Simulation summary

With PBE+U, we obtain for the barium manganese oxide BaMn₃O₆ (C2/m, monoclinic) a volume of 12.3 Å³/atom.
Calculations on intermetallic Ag₅CoAl₄ (P4/mmm, tetragonal) with r2SCAN yield a volume of 15.9 Å³/atom.
Calculations on CsNaTlPO₄ (I4̄, tetragonal) with MACE-MPA-0 (machine-learned potential) yield a volume of 18.3 Å³/atom.
Calculations on intermetallic CaPd₅AlGa (Fmm2, orthorhombic) with PET-OMAD-S (machine-learned potential) yield a volume of 15.4 Å³/atom.
Calculations on Zn₃Hg₅Se₄Te₄ (P3m1, trigonal) (ordering with Cm symmetry, 50% of pairs unlike) with Stillinger-Weber (force field) yield a volume of 28.8 Å³/atom.
Calculations on Ta2Mo5 (R-3m) (+1% biaxial strain in the (10-10) plane) with r2SCAN yield a volume of 16.4 Å³/atom.
In the lab, unstrained NbS (P-6m2) shows a volume of 15.55 Å³/atom (diffraction). Calculations on the niobium sulfide NbS (P6̄m2, hexagonal) (+1.5% uniaxial deformation along [11̄00]) with r2SCAN+D3(BJ) yield a volume of 15.5 Å³/atom.
In the lab, CuGaS2 (I-42d) shows a volume of 18.75 Å³/atom (diffraction). With r2SCAN, we obtain for CuAu-type CuGaS₂ a volume of 18.6 Å³/atom.
With r2SCAN, we obtain for intermetallic Mg₂Sc₂Li (I4/mmm, tetragonal) a volume of 22.3 Å³/atom.
In experiments on unstrained C9H9ClN2O2 (P-1), the volume is 10.20 Å³/atom (298 K, diffraction). Calculations on C₉H₉ClN₂O₂ (P1̄, triclinic) (+1.6% biaxial strain parallel to (001)) with HSE06+D3(BJ) yield a volume of 10.1 Å³/atom.
Calculations on In4AlP3Sb2 (Imm2) (at 8 GPa) with PBEsol yield a volume of 24.9 Å³/atom.
Measurements on unstrained CdTe (F-43m) find a volume of 34.01 Å³/atom (diffraction). With AM05, we obtain for rock-salt CdTe (Fm-3m) (-0.75% biaxial strain in the (110) plane) a volume of 27.1 Å³/atom.
With PET-OMat-S (machine-learned potential), we obtain for intermetallic YSc₂Pb₄ (Immm, orthorhombic) (remark: doubtful: it relaxed to a cell whose proportions differ from the given one's by over 8%) a volume of 28.3 Å³/atom.
Calculations on C₅As₄ (R3c, rhombohedral) with r2SCAN+D4 yield a volume of 22.7 Å³/atom.
Calculations on the indium aluminum oxide InAlO₃ (R3c, rhombohedral) with PBEsol yield a volume of 10.2 Å³/atom.
With PBEsol, we obtain for the sodium lanthanum zirconium oxide NaLaZr₂O₆ (R3, rhombohedral) (-0.75% uniaxial deformation along [11̄00]) a volume of 13.4 Å³/atom.
With HSEsol, we obtain for Sc2Rh4TlAl (P4/mmm) a volume of 15.3 Å³/atom.
As measured, TiCo3 (Pm-3m) has a volume of 11.38 Å³/atom (diffraction). Calculations on TiCo3 (R-3m) with SevenNet-l3i5 (machine-learned potential) yield a volume of 11.7 Å³/atom.
With PET-OMAD-S (machine-learned potential), we obtain for Pb3WO6 (Fm-3m) (at 3 GPa) a volume of 15.3 Å³/atom.
With LDA, we obtain for the manganese palladium phosphide MnPdP (Pmmn, orthorhombic) (90-degree spiral spin configuration) a volume of 12.5 Å³/atom.
Calculations on SnPt₂S₂Se₄ (P3m1, trigonal) (+1.5% uniaxial deformation along [0001]) with r2SCAN+D3(BJ) yield a volume of 22.1 Å³/atom.
Calculations on intermetallic MoMnCo₆ (P6̄m2, hexagonal) with r2SCAN (remark: doubtful) yield a volume of 11.4 Å³/atom.
Calculations on the zirconium molybdenum chromium carbide Zr₂Mo₂CrC₅ (R3m, rhombohedral) with r2SCAN yield a volume of 11.0 Å³/atom.
Experiment gives unstrained SiO2 (P1) a volume of 14.74 Å³/atom (diffraction). With r2SCAN, we obtain for SiO₂ (P1, triclinic) (-1% uniaxial deformation along [100]) a volume of 17.0 Å³/atom.
Calculations on Cd4SnO5 (I4) with r2SCAN yield a volume of 13.7 Å³/atom.
Calculations on Ag₂SiSe₃ (P2₁/c, monoclinic) with PBEsol yield a volume of 23.3 Å³/atom.
Calculations on the zirconium niobium tin sulfide Zr₂NbSnS₈ (P2/m, monoclinic) with rVV10 yield a volume of 22.6 Å³/atom.
Calculations on the magnesium cadmium zinc selenide MgCdZnSe₃ (P6₃mc, hexagonal) (at 3 gigapascals) with PBEsol+U yield a volume of 24.1 Å³/atom.
Calculations on intermetallic Ir₂RhCu₂₁ (P2/m, monoclinic) with PBEsol yield a volume of 11.7 Å³/atom.
Calculations on Fr3Na2AgSbP (R3m) with PBEsol yield a volume of 34.9 Å³/atom.
With r2SCAN+rVV10, we obtain for Ti8Fe2InGa5 (I4/mmm) a volume of 15.1 Å³/atom.
As measured, C30H36Br2N2O4 (P-1) at ambient pressure has a volume of 9.52 Å³/atom (153 K, diffraction). Calculations on C₃₀H₃₆Br₂N₂O₄ (P1̄, triclinic) (at 0.5 gigapascals) with r2SCAN+D3(BJ) yield a volume of 8.9 Å³/atom.